Formula	Symmetry	System	lab value	Method	Remark	Result
In3PAs2	Pm	iron substitutional on indium (site 3 of 6), 8.33% Fe doping	undoped In3PAs2 (alloy, F-43m): band gap 0.7 eV (0 K, transmission edge and photoluminescence)	HSE	-	computed widest DOS gap near the Fermi level EF 0.612 eV; computed energy gap between occupied and unoccupied states 0.612 eV; net spin magnetization integrated over the cell 5 Bohr magnetons; largest local magnetic moment (spin contribution) 3.842 Bohr magnetons
LaIrSbO6	P312	(11-20) facet, 7.9 Å slab	-	GGA-PBEsol	-	electronic density of states near the Fermi level (within about 0.2 eV) 0.262 states/eV per atom; degree of spin polarisation around EF -56.62 %; largest local magnetic moment (spin contribution) 0.490 Bohr magnetons
Ta-W-Mo compound Ta5WMo4	P4/mmm	(110) facet, 4.5 Å slab	-	HISS	-	WF 4.7 eV
barium sulfide Ba2S	P4/nmm	selenium substitutional on sulfur, 1/8 substitution	-	HSE	-	electronic density of states near the Fermi level (within about 0.4 eV) 0.633 states/eV per atom
Sr-Au-Ga-Al compound Sr2Au4Ga3Al	P-4m2	neutral gallium self-interstitial, 30-atom cell, μi = μi(pure element)	-	r²SCAN	-	ΔEf 1.4 eV
Mg2Zn5STe6	R3m	neutral tellurium vacancy (site 1 of 6), 42-atom cell, μi = μi(pure element)	-	HSE	doubtful: it includes the strain energy of another functional's geometry	ΔEf 3.1 eV
Ti-Nb-Ru-Al compound TiNb2Ru4Al	R-3m	mercury substitutional on aluminum, 1/4 substitution	-	GGA-PBEsol	-	electronic density of states near the Fermi level (within about 0.4 eV) 0.568 states/eV per atom
CoPt2Ni3	Cm	(010) surface, 3.9 Å film	-	GGA-PBEsol	-	WF 4.9 eV
TaGa2Al	I4/mmm	(100) surface, 7.6 Å film	-	optB88-vdW	-	electronic density of states near the Fermi level (within about 0.2 eV) 0.514 states/eV per atom
L12 TiIr3	Pm-3m	In substituting for Ir, 1 in 24	-	r²SCAN	-	electronic density of states near the Fermi level (within about 0.4 eV) 0.639 states/eV per atom
magnesium indium gallium oxide Mg2In3GaO8	R-3m	neutral gallium antisite on the indium site, 56-atom cell, μi = μi(pure element)	-	SG4	-	ΔEf -0.9 eV
Ti-Ru-Pd compound Ti4RuPd	P4/mmm	(101) facet, 5.8 Å slab	-	GGA-PBEsol	-	WF 3.4 eV
Cd4Hg2S5Te	C222	neutral fluorine in an interstitial position, 24-atom cell, μi = μi(pure element)	-	r²SCAN	-	ΔEf -1.8 eV
calcium rhodium tin antimonide Ca2Rh4Sn3Sb	P-4m2	neutral rhodium vacancy (site 3 of 3), 30-atom cell, μi = μi(pure element)	-	GGA-PBEsol	-	ΔEf 0.9 eV
Nb4O5	P42/nmc	As substituting for O (site 2 of 2), 1 in 20	-	r²SCAN	-	ΔE_sub 7.2 eV
Ti-Rh-Bi compound Ti4RhBi2	C2/c	neutral titanium vacancy, supercell of 28 atoms	-	GGA-PBEsol	doubtful: the average over energy may be far from the value at the Fermi level itself, and can even change the other way	electronic density of states near the Fermi level (within about 0.4 eV) 1.072 states/eV per atom